Simulation summary

PBEsol gives ordered ZnS0.625Se0.375 [P3m1] (+1% (0001) biaxial strain) a volume of 20.7 Å³ per atom. PET-OMat-S (machine-learned potential) predicts that Mo6CaS8 [R-3] (-0.8% uniaxial strain along [0001]) has a volume of 18.7 Å³ per atom. PET-MAD-S 1.6 (machine-learned potential) predicts that CdTl2GeTe4 [I-42m] (+2% strain applied along the [001] axis) has a volume of 33.2 Å³ per atom. Measurements on unstrained CdTl2GeTe4 (I-42m) find a volume of 31.08 Å³/atom (175 K, diffraction). LAK predicts that Pt5La [P6/mmm] has a volume of 19.5 Å³ per atom. In the lab, it shows a volume of 18.42 Å³/atom (diffraction). PBEsol+U predicts that LuZn3PAs2 [P-6m2] (-0.5% uniaxial strain along [0001]) has a volume of 24.1 Å³ per atom. PBEsol predicts that Sn3SSeTe [I4mm] has a volume of 27.4 Å³ per atom. MACE-MPA-0 (machine-learned potential) gives WTiO5 [Amm2] (-1.5% (010) biaxial strain) (remark: doubtful) a volume of 13.3 Å³ per atom. PBE predicts that hafnium orthosilicate (HfSiO4) [F-43m] (-0.75% (001) biaxial strain) has a volume of 23.3 Å³ per atom. Experimentally, unstrained HfSiO4 (I41/amd) has a volume of 10.73 Å³/atom (diffraction). PBEsol gives AlAg [R-3m] a volume of 16.2 Å³ per atom. PBEsol gives ordered Cd0.25Mg0.75Te [Cm] a volume of 33.6 Å³ per atom. PBE predicts that Hf6CO [P312] has a volume of 17.9 Å³ per atom. r²SCAN predicts that HfTi2NbSi4 [Pmmm] has a volume of 15.6 Å³ per atom. BKS (force field) gives β-cristobalite silicon dioxide [I-42d] (remark: doubtful) a volume of 16.9 Å³ per atom. When SiO2 (P3121) is measured, the volume is 12.58 Å³/atom (diffraction). PBEsol predicts that PZO (PbZrO3) [P4mm] (+1.2% (100) biaxial strain) has a volume of 14.6 Å³ per atom. In experiments on unstrained PbZrO3 (Pbam), the volume is 14.25 Å³/atom (300 K, diffraction). PBE+D3(BJ) predicts that AlBNSb [R3m] has a volume of 14.5 Å³ per atom. r²SCAN predicts that ordered MnS0.5Se0.5 [R-3m] (+3% (0001) biaxial strain) has a volume of 19.2 Å³ per atom. r²SCAN+D3(BJ) predicts that aluminum thiophosphate (AlPS4) [I222] has a volume of 24.2 Å³ per atom. Experimentally, AlPS4 (P222) has a volume of 23.99 Å³/atom (diffraction). PBE predicts that IrAgCdSn [P21] (+1.6% biaxial strain in the (100) plane) has a volume of 19.6 Å³ per atom. PBE predicts that ordered SrZr0.5Hf0.5O3 [Pmm2] has a volume of 14.5 Å³ per atom. MACE-MPA-0 (machine-learned potential) gives PbZnH4 [P4/mmm] (remark: doubtful: it relaxed to a cell whose proportions differ from the given one's by over 8%) a volume of 11.1 Å³ per atom. PBE predicts that NiCoMn2 [Pmmm] has a volume of 11.2 Å³ per atom. PET-OMat-S+D3(BJ) (machine-learned potential) predicts that ordered Sc0.875In0.125N [P2/m] has a volume of 11.4 Å³ per atom. LDA predicts that STO (SrTiO3) [R3m] has a volume of 11.5 Å³ per atom. When SrTiO3 (Pm-3m) is measured, the volume is 11.91 Å³/atom (diffraction). rigid-ion Morse (force field) predicts that ordered Mg0.5Zn0.5O [R-3m] (-0.8% (0001) biaxial strain) has a volume of 9.2 Å³ per atom.